Simulation summary

## LaYB6C6 (R3m), +1% biaxial strain in the (0001) plane
DFT (PBEsol) results
mean density of states in a window of roughly ±0.4 eV centred on E$_F$: 0.200 states/eV per atom
elastic strain energy: 0.689 meV per atom
average in-plane stress (tensile positive): 1.187 GPa

## 1T-SnSe$_2$ (P$\bar{3}$m1, no. 164), uniaxial strain ∥ [1$\bar{1}$00]: -2%
rev-vdW-DF2 results
cell volume per atom: 26.7 Å³/atom
measured: unstrained SnSe2 (P-3m1): volume = 25.74 Å³/atom (diffraction)

## HfV2IrO8 (C2/m)
DFT (PBE) results
calculated VBM–CBM gap: 0.00 eV

## Sr$_2$HfSnO$_6$ (P4/mmm, no. 123), under 7.5 GPa pressure
DFT (PBEsol) results
calculated VBM–CBM gap: 3.21 eV

## W$_2$S$_3$Se, freestanding sheet, uniaxial ΔL/L$_0$ = +0.5% along the in-plane direction orthogonal to a shortest lattice vector
DFT (PBE) results
calculated min. direct gap: 1.831 eV

## hexagonal GaN, under biaxial strain of +1.5% in the (0001) plane, other dimensions fixed
DFT (PBE) results
calculated VBM–CBM gap: 1.51 eV
measured: unstrained GaN (2H, P63mc): band gap = 3.4 eV

## Ta$_2$MoZn (Fm$\bar{3}$m, no. 225)
DFT (r2SCAN) results
remark: doubtful
D(E$_F$): 0.115 states/eV per atom

## SnGeBi$_4$Te$_8$, freestanding sheet, uniaxial ΔL/L$_0$ = +3% along the in-plane direction orthogonal to a shortest lattice vector
HSE06@PBE results
electron affinity: 4.39 eV

## rutile HfO$_2$
HSE06@PBE results
calculated VBM–CBM gap: 5.73 eV
measured: HfO2 (phase not stated): band gap = 5.5 eV (approximate)

## Co (Fd$\bar{3}$m, no. 227)
DFT (PBEsol) results
magnetization M: 1.70 μB/atom
measured: Co (α): saturation moment per atom = 1.71 μB

## AgMnSnO$_4$ (Pmc2$_1$, no. 26)
PBE+U results
formation energy per atom: -1.61 eV atom⁻¹

## SrTiNi$_2$Zn (Amm2, no. 38)
PET-OMat-S (machine-learned potential) results
remark: without LO-TO splitting
ω$_{max}$(Γ): 274 1/cm